DFT results

## MgO7V3 (#62)
r²SCAN+U results
remark: the magnetic order is undecided
net moment: 0.00 μB per atom

## erbium titanate (Er2Ti2O7) (#227)
Boltzmann equation in r²SCAN results
mean width of the phonons, as a share of their frequency, in r2SCAN at 300 K: 24.3 %

## AsO2Tl (#9)
r²SCAN+rVV10 results
shear modulus: 9 GPa
Young's modulus: 25 GPa

## Au2O11Ta4 (#9), gap: HSE06, wavelength: 2000, pitch: 900, height: 1000
Meep, on r²SCAN with the gap of HSE06 results
efficiency of a flat lens's zone at 2000 nm: 48.7 %

## BFe2O4 warwickite (#14)
r²SCAN+U with independent particles and r²SCAN+U's gap, at long wavelengths results
long-wave birefringence by independent particles: 0.169
long-wave refractive index by independent particles: 2.23

## ordered Sr0.75Ca0.25O (#221)
full matrix elements in PBEsol, on HSE06's bands results
electron mobility from full matrix elements: 27 cm²/(V s)

## AlGaO3 (#155)
HSE06 results
calculated least direct gap: 6.18 eV
observed: AlGaO3 (alloy, R-3c): band gap 6.45 eV (film, XPS energy-loss onset)

## Gd2HgO4 (#12), temperature: 300, mass of: Hg, mass: 50.0
Boltzmann equation in the hybrid HSE06, with Hg's mass set to 50 results
remark: without scattering by spins
mean lattice thermal conductivity at 300 K by the Boltzmann equation in HSE06, with one element's mass changed: 4.96 W/(m K)
lattice thermal conductivity in its best direction at 300 K by the Boltzmann equation in HSE06, with one element's mass changed: 5.73 W/(m K)
lattice thermal conductivity in its worst direction at 300 K by the Boltzmann equation in HSE06, with one element's mass changed: 4.10 W/(m K)
ratio of the best direction's lattice thermal conductivity to the worst's at 300 K by the Boltzmann equation in HSE06, with one element's mass changed: 1.40
mean lattice thermal conductivity with one isotope of each element at 300 K by the Boltzmann equation in HSE06, with one element's mass changed: 4.98 W/(m K)
lattice thermal conductivity along a at 300 K by the Boltzmann equation in HSE06, with one element's mass changed: 4.98 W/(m K)

## (101)-oriented GaPY2 surface (#63)
r2SCAN results
work function: 3.54 eV

## As2K2O8Ti (#147)
HSE06 results
calculated band gap: 4.88 eV

## neodymium aluminate perovskite (#167)
HSE06 results
remark: 4f levels left out
calculated least direct gap: 5.79 eV

## Ti2Si2O7 (C2/m)
r²SCANh results
largest atomic moment: 0.70 μB
magnetisation: 0.00 T
lead of parallel spins over the best other order: -4 meV per magnetic atom

## BeCdSe2 (#33)
HSE06, with r²SCAN's spin-orbit correction results
calculated band gap in the photodiode: 2.71 eV

## Heusler AlCu2Zr (#225)
r2SCAN results
coherence length without defects in r2SCAN: 5528 nm
London penetration depth without defects in r2SCAN: 42 nm
product of λ and the phonons' mean square energy in r2SCAN: 110 meV²
logarithmic mean energy of the phonons that couple in r2SCAN: 12.5 meV

## (210)-oriented AlMo3Nb3Sn surface (#25)
r²SCAN+rVV10 results
surface energy: 2.72 J/m²

## Heusler Ag2LiSn
r2SCAN results
spin polarisation of the current, negative for the minority spin: 0.00 %
lowest plasma frequency of any direction: 7.25 eV
highest plasma frequency of any direction: 7.25 eV
resistivity times mean free path: 12.1 10⁻¹⁶ Ω m²
resistivity times mean free path, along the best axis: 12.1 10⁻¹⁶ Ω m²
resistivity times mean free path, along the worst axis: 12.1 10⁻¹⁶ Ω m²

## Ba3BiO (Pm-3m)
r²SCAN+rVV10, with independent particles results
film's extinction coefficient k at 193 nm: 1.27
film's refractive index n at 193 nm: 1.06

## AlPd6Se2 (#107)
r2SCAN results
phonon-limited resistivity at 300 K along the best direction in r2SCAN: 64.72 μΩ cm

## Ir2NiSr2 (#71)
r²SCAN, with independent particles results
film's extinction coefficient k at 193 nm: 1.58
film's refractive index n at 193 nm: 1.18
thickness for an optical density of 3 at 193 nm: 71 nm

## SrMg2Bi2 (P-3m1)
r2SCAN results
lattice thermal conductivity in its best direction at 300 K by the Boltzmann equation in r2SCAN: 5.31 W/(m K)

## chalcopyrite MgP2Sn, temperature: 300, bands: hse06, doping: 18
r²SCAN's bands fitted to HSE06's (with spin-orbit coupling) results
band gap of the bands used, in HSE06 with spin-orbit coupling, negative for an overlap: 2.14 eV

## O6PbTi2 (#12)
harmonic phonons in HSE06 (as a correction to r²SCAN's) results
root-mean-square displacement of Ti along one axis at 298 K by HSE06: 0.066 Å
mean frequency of Ti's vibrations by HSE06: 323 cm⁻¹

## Zn2MnPd2O8 (C2/m)
r²SCAN, with HSE06's ε∞ results
static permittivity: 12.9

## Al2CoHf6 (#189)
the Boltzmann equation for a metal (on r²SCAN's electron-phonon coupling, with PBEsol's spin-orbit correction) results
mean free path of electrons at 300 K in r2SCAN, with any correction for spin-orbit coupling: 1.6 nm
phonon-limited resistivity at 300 K: 93.64 μΩ cm
resistivity at 300 K of a square wire 8 nm wide in r2SCAN, with any correction for spin-orbit coupling: 46.6 μΩ cm
Drude lifetime of the electrons at 300 K in r2SCAN, with any correction for spin-orbit coupling: 4.4 fs
ratio of the highest to the lowest resistivity by direction in r2SCAN, with any correction for spin-orbit coupling: 4.95
phonon-limited resistivity at 300 K along the best direction in r2SCAN, with any correction for spin-orbit coupling: 43.83 μΩ cm

## ordered Zr0.5Ti0.5N (#123)
r2SCAN results
shear modulus: 172 GPa
Young's modulus: 427 GPa

## (10-1)-oriented GeHo2MgO6 surface (#14)
r2SCAN results
surface energy: 1.66 J/m²

## tin disulfide (SnS2) (#166)
DD-r²SCANH with spin-orbit coupling results
excess of the least direct gap over the band gap by DD-r2SCANH: 0.27 eV

## Ga2Se2Te (#109)
r²SCANh results
volume: 29.0 Å³ per atom
observed: volume 28.26 Å³/atom (diffraction)

## ordered HgGeAs1.5P0.5 (#5)
r²SCAN+rVV10 results
net moment: 0.00 μB per atom

## Mg2HgF6 (P-31m)
r2SCAN results
shear modulus: 28 GPa
Young's modulus: 76 GPa

## AgInTe4Zn2 (#82)
r²SCAN+rVV10 results
bulk modulus: 49 GPa

## Ca2LaRh (Cmcm), (010) surface
r2SCAN results
surface energy: 0.48 J/m²